First-principles data

Formula	Space group	System	experiment	Functional	Remark	Highest zone-center phonon frequency [cm⁻¹]
1T-SnS$_{2}$	-	-1% biaxial strain in the (0001) plane	unstrained SnS2 (P-3m1): highest zone-centre phonon 339 cm⁻¹ (single crystal, room-temperature far-infrared reflectivity)	PET-OMat-S+D3(BJ) (machine-learned potential)	without LO-TO splitting	344
NbWRhAl	P4mm	-	-	PET-OMat-S (machine-learned potential)	without LO-TO splitting	320
Nb$_{2}$Hf$_{2}$C$_{3}$	I4/mmm, #139	-	-	PBEsol	without LO-TO splitting	706
rock-salt RbCl	-	-	RbCl (Fm-3m): highest zone-centre phonon 118 cm⁻¹ (film, far-infrared transmission)	LDA	without LO-TO splitting	132